Calculated properties

Q: What does LDA give for NiPdIr2Ge4 (Pm, No. 6)?
A: The volume per atom is 14.8 Å³ per atom.

Task: estimate the PBEsol result for α-CdSO4.
Answer: volume per atom 12.3 Å³ per atom
In the lab, it shows a volume of 12.12 Å³/atom (diffraction).

Q: What does PET-OMat-S+D3(BJ) (machine-learned potential) give for AlSc2N3 (I4/mmm, No. 139)?
A: The volume per atom is 10.4 Å³ per atom.

Task: estimate the PBEsol result for Cu5Ni (C2/m, No. 12).
Answer: volume per atom 11.1 Å³ per atom

Task: estimate the MACE-MPA-0 (machine-learned potential) result for ScBN2 (C2/m, No. 12).
Answer: volume per atom 9.7 Å³ per atom

Task: estimate the PBEsol result for Hf2SrBaO6 (P4/mmm, No. 123).
Answer: volume per atom 14.1 Å³ per atom

Task: estimate the LDA result for Si3C (P-4m2, No. 115).
Answer: volume per atom 14.2 Å³ per atom

Task: estimate the PET-MAD-S 1.6+D3(BJ) (machine-learned potential) result for Hf2Se3S (Cm).
Answer: volume per atom 24.5 Å³ per atom

Q: What does Stillinger-Weber (force field) give for Zn4Hg4SeS3Te4 (Pm, No. 6)?
A: The volume per atom is 26.3 Å³ per atom.

Task: estimate the PBEsol result for CrCsCl3 (C2/m, No. 12) (remark: not the ground state).
Answer: volume per atom 27.0 Å³ per atom
Measurements on CrCsCl3 (P63mc) find a volume of 28.38 Å³/atom (diffraction).

Task: estimate the PBEsol result for Ce2PAs (R-3m, No. 166).
Answer: volume per atom 24.3 Å³ per atom

Q: What does LDA give for trigonal Te?
A: The volume per atom is 31.5 Å³ per atom.
In experiments on it, the volume is 34.00 Å³/atom (diffraction).

Task: estimate the MACE-MPA-0 (machine-learned potential) result for Ru5NbTaTi3 (Pm, No. 6).
Answer: volume per atom 15.1 Å³ per atom

Q: What does PBEsol give for L10 PdFe?
A: The volume per atom is 13.2 Å³ per atom.

Task: estimate the PBEsol result for cubic GaN.
Answer: volume per atom 11.4 Å³ per atom
As measured, GaN (P63mc) has a volume of 11.52 Å³/atom (diffraction).

Q: What does PBE give for Sn5S2Se3 (R-3m, No. 166)?
A: The volume per atom is 26.7 Å³ per atom.

Q: What does PBE give for CuAgCo2 (P4mm, No. 99)?
A: The volume per atom is 13.0 Å³ per atom.

Q: What does MACE-MPA-0 (machine-learned potential) give for NiRu (R-3m, No. 166)?
A: The volume per atom is 12.6 Å³ per atom.

Task: estimate the PBEsol result for Cu2CeGe2 (I4/mmm, No. 139).
Answer: volume per atom 16.9 Å³ per atom

Q: What does PBEsol give for ZnSiO3 (C2/m, No. 12)?
A: The volume per atom is 9.5 Å³ per atom.
In the lab, ZnSiO3 (C2/c) shows a volume of 11.05 Å³/atom (diffraction).

Task: estimate the PBEsol result for SnCsIBr2 perovskite (P4/mmm, No. 123).
Answer: volume per atom 41.3 Å³ per atom

Q: What does SevenNet-0 (machine-learned potential) give for TiNi4Si3 (R3, No. 146) (remark: doubtful: it relaxed to a cell whose proportions differ from the given one's by over 8%)?
A: The volume per atom is 11.8 Å³ per atom.

Task: estimate the MACE-MPA-0 (machine-learned potential) result for Al2RbKGe2O8 (P3, No. 143).
Answer: volume per atom 16.4 Å³ per atom

Q: What does PBE give for VTa (Cmmm, No. 65)?
A: The volume per atom is 16.1 Å³ per atom.

Task: estimate the EAM (force field) result for NiPt2Fe (P4/mmm, No. 123).
Answer: volume per atom 12.7 Å³ per atom

Q: What does Stillinger-Weber (force field) give for Zn2TeS (P-4m2, No. 115)?
A: The volume per atom is 24.2 Å³ per atom.

Q: What does PBEsol give for TiPtMgO4 (Imma, No. 74)?
A: The volume per atom is 11.9 Å³ per atom.

Task: estimate the SCAN result for AlYO3 (R-3c, No. 167).
Answer: volume per atom 10.0 Å³ per atom
When AlYO3 (P63/mmc) is measured, the volume is 12.34 Å³/atom (diffraction).

Task: estimate the r2SCAN result for Cd2MgTeS2 (Cc, No. 9).
Answer: volume per atom 27.4 Å³ per atom

Q: What does SevenNet-l3i5 (machine-learned potential) give for xenotime YPO4 (I41/amd)?
A: The volume per atom is 12.3 Å³ per atom.
Experimentally, YPO4 (I41/amd) has a volume of 11.94 Å³/atom (diffraction).

Q: What does r2SCAN give for perovskite RuCaO3?
A: The volume per atom is 11.3 Å³ per atom.
Measurements on it find a volume of 11.29 Å³/atom (diffraction).

Task: estimate the SevenNet-l3i5+D3(BJ) (machine-learned potential) result for LiOH (P4/nmm, No. 129).
Answer: volume per atom 8.4 Å³ per atom
In experiments on it, the volume is 9.08 Å³/atom (diffraction).